With r²SCAN, we obtain for hexagonal ZrN (space group P6₃/mmc) (remark: doubtful) a mean magnitude of the group velocity on the Fermi surface of 4.747 10⁵ m/s.
Calculations on NiAg3 (space group P4/mmm) with GGA-PBE yield a mean magnitude of the group velocity on the Fermi surface of 5.358 10⁵ m/s.
Calculations on B2 MnPd (space group Pm3̄m) with DFT-LDA (remark: not the ground state; doubtful) yield a mean magnitude of the group velocity on the Fermi surface of 4.428 10⁵ m/s.
Calculations on trigonal TiS₂ (space group P3̄m1) with PBE+D2 yield a mean magnitude of the group velocity on the Fermi surface of 3.336 10⁵ m/s.
Calculations on L12 Cu₃Pt with GGA-PBE (remark: doubtful) yield a mean magnitude of the group velocity on the Fermi surface of 5.985 10⁵ m/s.
Calculations on EuS (space group Fm-3m) with GGA-PBE yield a mean magnitude of the group velocity on the Fermi surface of 1.623 10⁵ m/s and a highest spin magnetic moment among all atomic sites of 6.725 Bohr magnetons.
Calculations on tetragonal PdAu₂ (space group I4/mmm) with r²SCAN yield a mean magnitude of the group velocity on the Fermi surface of 8.788 10⁵ m/s.
Calculations on rock-salt EuO with GGA-PBEsol yield a mean magnitude of the group velocity on the Fermi surface of 1.474 10⁵ m/s and a highest spin magnetic moment among all atomic sites of 6.509 Bohr magnetons. In the lab, it shows an ordered moment of 6.9 μB (rock salt, for Eu).
Calculations on Ag (space group Fm-3m) with AM05 yield a mean magnitude of the group velocity on the Fermi surface of 13.84 10⁵ m/s.
Calculations on delafossite PdCoO2 (space group R-3m) with DFT-LDA yield a mean magnitude of the group velocity on the Fermi surface of 4.797 10⁵ m/s.
Calculations on AuCu3-type LaSn₃ with GGA-PBEsol (remark: doubtful) yield a mean magnitude of the group velocity on the Fermi surface of 5.910 10⁵ m/s.
Calculations on cubic Mn3Ga (space group Fm-3m) with r²SCAN (remark: not the ground state) yield a mean magnitude of the group velocity on the Fermi surface of 2.428 10⁵ m/s, a degree of spin polarisation around EF of 64.58 % and a highest spin magnetic moment among all atomic sites of 2.891 Bohr magnetons. When Mn3Ga (I4/mmm) is measured, the ordered moment is 2 μB (powder, for Mn, neutron diffraction).